Computed values

r2SCAN+rVV10 gives Al2BiSbO6 [No. 146] a cell volume per atom of 14 A^3/atom.

r2SCAN+rVV10 gives MnNH5 [No. 12] a maximum atomic magnetic moment μ_max of 3.43 Bohr magnetons, a magnetization of 0.00 T and a lowest energy among non-FM spin configurations, referenced to FM of -147 meV per magnetic atom.

r²SCAN gives Mg2Fe(CN)6 [P-31m] a cell volume per atom of 13 A^3/atom.

PBEsol+DMFT at 600 K with a fixed double counting gives GdFeSi [P4/nmm] (double counting: fixed, kelvin: 600) a smaller of the magnetic-ion shares of the valence and conduction band edge states in DMFT, taken as 0 when no gap exists or a wide band sets it of 0.0 %.

GGA-PBE gives ZrYBSe [No. 186] a cell volume per atom of 20 A^3/atom.

r²SCAN gives Nb3Ba2RbO10 [No. 38] a cell volume per atom of 15 A^3/atom.

As measured, SrBiO2Cl (Cmcm) has a band gap of 3.5 eV (powder). r2SCAN+rVV10 gives SrBiO2Cl [C2/m] a calculated band gap Eg of 3.9 eV.

r²SCAN predicts that PbCaNa2O4 [No. 13] has a volumetric mass density of 5.53 g/cm³ and a cohesive energy of the solid of 4.22 eV per atom.